We ran PET-OMAD-S (machine-learned potential) on W2Mo2NbCrC6 in Cm (-3.6% biaxial strain in the (001) plane) and found that its mean atomic volume is 9.6 A^3/atom.

When Pd3Cu2AgIn2 in R3m is calculated with PBEsol, the formation enthalpy is -0.28 eV/atom.

We ran LDA on Mn2NiIn3 in P4/mmm and found that its density of electronic states g(E) within roughly 0.2 eV on either side of the Fermi level is 0.663 states/eV per atom, its spin polarization around the Fermi energy is -7.14 % and its highest spin magnetic moment among all atomic sites is 2.740 μ_B.

When NbVFe6 in P-6m2 is calculated with PBEsol, the density is 8.837 g/cc, the mean nearest-neighbour (NN) spacing is 2.453 Å, the cell length a is 5.045 Å, the length of lattice vector c is 4.082 Å and the mean bond length between the Fe site and its 12 nearest neighbours is 2.510 Å.

We ran PET-MAD-S 1.6 (machine-learned potential) on NaTlAs in C2/m and found that its mean atomic volume is 26.3 A^3/atom.

When MgSc2N in P6_3/mmc (-3% biaxial strain in the (0001) plane) is calculated with r2SCAN, the cell length a is 3.141 Å, the length of lattice vector c is 15.91 Å, the density is 3.132 g/cc, the mean nearest-neighbour (NN) spacing is 2.432 Å, the smallest first-neighbour distance of magnesium is 3.141 Å and the distance from Mg to its farthest first-shell neighbor is 3.285 Å.

When Ta2SiSeTe in P3m1 (-1% uniaxial strain along [1-100]) is calculated with r2SCAN+D3(BJ), the density of electronic states g(E) within roughly 0.2 eV on either side of the Fermi level is 0.249 states/eV per atom, the strain energy is 0.968 meV atom⁻¹ and the σ_uniaxial (tensile > 0) is -1.458 GPa.

We ran r2SCAN+rVV10 on P4Se2S3 in C2/c and found that its onset of the high-absorption region (α ≥ 10/μm) is 1.627 eV, its reflectance R at λ = 589 nm is 31.95 %, its n at 589 nm is 3.384, its n at 193 nm is 2.115 and its optical constant k at λ = 193 nm is 1.533.

We ran PBEsol on Co4P4Se3S in R3 (+1% biaxial strain in the (11-20) plane) and found that its strain energy is 2.896 meV atom⁻¹ and its mean biaxial stress (tension positive) is 3.508 GPa.

When CsGdS2 in P63/mmc is calculated with SOGGA, the highest spin magnetic moment among all atomic sites is 6.780 μ_B.

When Ni2AuIn4 in R-3m is calculated with AM05, the formation enthalpy is -0.13 eV/atom.

When C5H3Cl2N in Fmm2 is calculated with r2SCAN+D3(BJ), the mean atomic volume is 13.5 A^3/atom.

When HfCo2Ga in Pm-3m is calculated with SCAN+rVV10, the density of electronic states g(E) within roughly 0.4 eV on either side of the Fermi level is 0.392 states/eV per atom, the spin polarization around the Fermi energy is 17.31 % and the highest spin magnetic moment among all atomic sites is 0.986 μ_B.

When CuBS2 in I-42d (-1.6% biaxial strain in the (100) plane) is calculated with HSE06, the computed minimum direct band gap is 2.655 eV, the strain energy is 4.419 meV atom⁻¹ and the mean biaxial stress (tension positive) is -3.095 GPa. In experiments on CuBS2 (I-42d), the optical gap is 3.61 eV (at an unstated temperature, by diffuse reflectance, on a powder).

We ran DD-PBE0 on C4H9NS3 in P2_12_12_1 and found that its computed VBM–CBM gap is 3.91 eV.

We ran r2SCAN on NbIr in P4/mmm (+2% uniaxial strain along [001]) and found that its density of electronic states g(E) within roughly 0.2 eV on either side of the Fermi level is 0.828 states/eV per atom, its ⟨vF⟩ is 6.297 10⁵ m/s and its σ_uniaxial (tensile > 0) is 6.454 GPa.

When CsTlIn2ICl3 in Cm is calculated with r2SCAN, the energy relative to the ordered Pm structure is -5.064 meV atom⁻¹.

When tiemannite (HgSe) is calculated with r2SCAN (remark: doubtful), the formation enthalpy is -0.24 eV/atom. Measurements on it find a formation enthalpy of -43.3 kJ/mol.

When Nb2MnIn in P4/mmm (-1.5% biaxial strain in the (001) plane) is calculated with MACE-MPA-0 (machine-learned potential), the mean atomic volume is 17.2 A^3/atom.

When SrPdF6 in R-3 is calculated with r2SCAN, the compression modulus is 23 GPa.

When C6H9N3S2 in P21 (-1.5% biaxial strain in the (001) plane) is calculated with HSE06+D3(BJ) (remark: doubtful: the cell isn't fully relaxed), the CBM effective mass is 1.64 m0.

We ran MACE-MPA-0 (machine-learned potential) on YTiTa2O8 in I-4 and found that its lowest optical phonon frequency at Γ (imaginary shown as negative) is -40.24 1/cm.

We ran DD-RSH-CAM on C5H8F4N2O in C2/c (at 1.5 GPa) and found that its computed minimum direct band gap is 9.872 eV.

When cubic perovskite SrFeO3 in Pm-3m (spins 120° spiral) is calculated with LDA, the highest spin magnetic moment among all atomic sites is 2.587 μ_B and the relative energy ΔE (FM start = 0) is 235.5 meV per Fe atom. In the lab, SrFeO3 (cubic perovskite, Pm-3m) shows an ordered moment of 2.7 μB (for Fe, 77 K, stoichiometric, helical order).